{"compound": "tetragonal Ba4SbTe2I", "space_group": "I4/mmm", "method": "LAK", "volume per atom [Å³ per atom]": 46.4}
{"compound": "alpha-KrF2", "system": "at a pressure of 1.5 GPa", "method": "HSE06+D3", "volume per atom [Å³ per atom]": 17.8}
{"compound": "trigonal BaSn2Te3", "space_group": "P-3m1", "method": "PET-OMat-S (machine-learned potential)", "volume per atom [Å³ per atom]": 36.8}
{"compound": "In2NP", "space_group": "Cm", "method": "PET-OMat-S (machine-learned potential)", "volume per atom [Å³ per atom]": 20.8}
{"compound": "Zn3Al3Si2TaO14", "space_group": "P321", "method": "DFT-HSE06", "volume per atom [Å³ per atom]": 10.7}
{"compound": "Ru4Cu3Al3", "space_group": "Cm", "system": "+1.6% biaxial strain in the (001) plane", "method": "DFT-PBEsol", "volume per atom [Å³ per atom]": 13.1}
{"compound": "In2GaAlP4", "space_group": "R3m", "system": "+0.8% biaxial strain in the (0001) plane", "method": "DFT-r2SCAN", "volume per atom [Å³ per atom]": 23.3}
{"compound": "orthorhombic Mo2IrPt5", "space_group": "Amm2", "system": "-1% equibiaxial strain in (001)", "method": "PET-OMat-S (machine-learned potential)", "volume per atom [Å³ per atom]": 15.2}
{"compound": "Nb2Cu3Ni", "space_group": "P63/mmc", "method": "MACE-MPA-0 (machine-learned potential)", "volume per atom [Å³ per atom]": 13.7}
{"compound": "triclinic Cd2SnSiAs2Sb2", "space_group": "P1", "method": "DFT-PBEsol", "volume per atom [Å³ per atom]": 28.6}
{"compound": "Ga3AlBSb5", "space_group": "R3m", "method": "DFT-r2SCAN", "volume per atom [Å³ per atom]": 26.8}
{"compound": "tetragonal As2O2Te", "space_group": "I4/mmm", "method": "DFT-r2SCAN", "volume per atom [Å³ per atom]": 15.9}
{"compound": "orthorhombic TiRuNi3In3", "space_group": "Amm2", "method": "DFT-PBEsol", "volume per atom [Å³ per atom]": 14.8}
{"compound": "monoclinic BiTeSe3", "space_group": "P2_1/m", "system": "at a pressure of 0.5 GPa", "method": "DFT-PBEsol", "volume per atom [Å³ per atom]": 29.8}
{"compound": "delafossite ScCuO2", "space_group": "R-3m", "method": "SevenNet-0 (machine-learned potential)", "volume per atom [Å³ per atom]": 13.0, "experiment": "volume = 12.75 Å³/atom (diffraction)"}
{"compound": "rhombohedral GdTlSe2", "space_group": "R-3m", "method": "DFT-HSE06", "volume per atom [Å³ per atom]": 29.8}
{"compound": "monoclinic CCl3F3Si", "space_group": "C2/m", "system": "at a pressure of 3 GPa", "method": "r2SCAN+D4", "volume per atom [Å³ per atom]": 17.3, "experiment": "CCl3F3Si (C2/m) at ambient pressure: volume = 21.24 Å³/atom (diffraction)"}
{"compound": "orthorhombic FeCo3Ge", "space_group": "Cmcm", "method": "r2SCAN+rVV10", "volume per atom [Å³ per atom]": 11.3}
{"compound": "trigonal MgYRh2Si2", "space_group": "P-3m1", "method": "DFT (LDA)", "volume per atom [Å³ per atom]": 16.1}
{"compound": "orthorhombic IrB2", "space_group": "Pmmn", "system": "at a pressure of 10 GPa", "method": "PET-OMat-S (machine-learned potential)", "volume per atom [Å³ per atom]": 9.2}
{"compound": "orthorhombic Cu2SnTe3", "space_group": "Cmc2_1", "system": "+1% equibiaxial strain in (001)", "method": "DFT-PBEsol", "volume per atom [Å³ per atom]": 28.4}
{"compound": "B20 CoSi", "space_group": "P2_13", "method": "DFT-r2SCAN", "volume per atom [Å³ per atom]": 10.5}
{"compound": "γ-TiAl", "space_group": "P4/mmm", "method": "DFT (LDA)", "volume per atom [Å³ per atom]": 15.2}
{"compound": "sigma-phase Ta2Al", "system": "+2.4% equibiaxial strain in (110)", "method": "DFT-r2SCAN", "volume per atom [Å³ per atom]": 17.5}